Computed values

Calculations on CsIn$_3$Te$_5$ in Cm, No. 8 with PBE yield a formation energy of -0.49 eV/atom. With PBEsol, we obtain for LiMgInSn in P4mm a formation energy of -0.23 eV/atom. Calculations on NaCaCu$_2$P$_2$ in P-3m1, No. 164 with r²SCAN yield a formation energy of -0.69 eV/atom. Calculations on ScRh$_4$Ir in C2/m, No. 12 with r²SCAN yield a formation energy of -0.46 eV/atom. Calculations on SrHgF$_4$ in I4/mcm, No. 140 with PBEsol yield a formation energy of -2.68 eV/atom. Calculations on monoclinic BaBiO$_3$ in C2/m, No. 12 with HSE06 yield a formation energy of -1.78 eV/atom. Calculations on Y$_2$HS$_2$ in P6$_3$/mmc, No. 194 with r2SCAN+rVV10 yield a formation energy of -1.94 eV/atom. Experimentally, BP (F-43m) has a formation enthalpy of -115 kJ/mol, or -0.598 eV per atom (give or take 0.024, from β-rhombohedral boron and white phosphorus, at 298 K, by fluorine combustion calorimetry). Calculations on BP in R3m, No. 160 with r²SCAN yield a formation energy of -0.48 eV/atom. As measured, TiH1.5 (alloy, Fm-3m) has a formation enthalpy of -98.39 kJ/mol (reaction calorimetry with H2 gas at 323 K). Calculations on Ti2H3 in Pn-3m (no spin) with r²SCAN yield a formation energy of -0.49 eV/atom. Calculations on Pd$_2$InAl in P4/mmm, No. 123 with r²SCAN yield a formation energy of -0.73 eV/atom. With r²SCAN, we obtain for MgZnSi$_2$As$_4$ in I-4, No. 82 a formation energy of -0.34 eV/atom. Calculations on LiIrS$_2$ in R-3m, No. 166 with r2SCAN+rVV10 yield a formation energy of -0.82 eV/atom. Calculations on Th$_2$PON in P3m1, No. 156 with r²SCAN yield a formation energy of -2.57 eV/atom. With r2SCAN+rVV10, we obtain for InO(OH) in Pmn2$_1$, No. 31 a formation energy of -1.63 eV/atom. Calculations on IrSi$_2$ in Fm-3m, No. 225 with r²SCAN yield a formation energy of -0.54 eV/atom. Calculations on CsNbO$_3$ in P2$_1$/c, No. 14 with r²SCAN yield a formation energy of -2.73 eV/atom.